DFT results

Crystal & Symmetry & Functional & Bulk modulus K [GPa] & experiment \\
\hline
MoO$_{6}$Sc$_{3}$ & R$\bar{3}$ & r²SCAN+U & 185 & - \\
F$_{6}$FeMn & P$\bar{3}$ & r²SCAN+U & 36 & - \\
Mn$_{4}$Nb$_{3}$Si$_{4}$Zr & Pm & r²SCAN & 156 & - \\
MgSn$_{3}$Te$_{4}$ & Pm$\bar{3}$m & r²SCAN+rVV10 & 48 & - \\
CoLi$_{2}$O$_{2}$ & P$\bar{3}$m1 & r²SCAN+U & 125 & - \\
HfTiWAu & P4/nmm & r²SCAN & 179 & - \\
HfMoCo5ZnGa2 & C2/m & r²SCAN & 172 & - \\
AsInSn$_{2}$ & R3m & r²SCAN+rVV10 & 50 & - \\
Mg$_{2}$MnO$_{4}$V & I$\bar{4}$m2 & r²SCAN+U & 169 & - \\
AgMo3O6(PO4)2 & P21/m & r²SCAN+U & 65 & - \\
BeZnP2 & Pca21 & r²SCAN & 62 & - \\
RbLi(NO3)2 & Pc & r²SCAN & 16 & - \\
Ni2CoTe2 & R-3m & r²SCAN & 78 & - \\
CoZn & Pnma & GGA-PBEsol & 169 & - \\
Be2AlO2N & Cmc21 & r²SCAN & 200 & - \\
Cr$_{3}$Sn$_{4}$Ti$_{8}$V & P$\bar{4}$3m & r²SCAN & 110 & - \\
gallium(III) chloride & R$\bar{3}$c & r²SCAN & 41 & - \\
allabogdanite (diiron phosphide) & Pnma & r²SCAN & 212 & Fe2P (P-62m): bulk modulus = 165 GPa (powder) \\
GaO$_{3}$Sn & R$\bar{3}$ & r²SCAN & 180 & - \\
Fe$_{2}$O$_{2}$(OH)$_{2}$·H$_{2}$O & P2$_{1}$ & r²SCAN+U+rVV10 & 108 & - \\
Bi$_{3}$InIr$_{4}$O$_{14}$ & R$\bar{3}$m & r²SCAN & 205 & - \\
1T-vanadium(IV) sulfide & - & r²SCAN+D4 & 41 & - \\
AsBaRb & F$\bar{4}$3m & r²SCAN & 22 & - \\
CaPb2Cd5O8 & I4/mmm & r²SCAN & 127 & - \\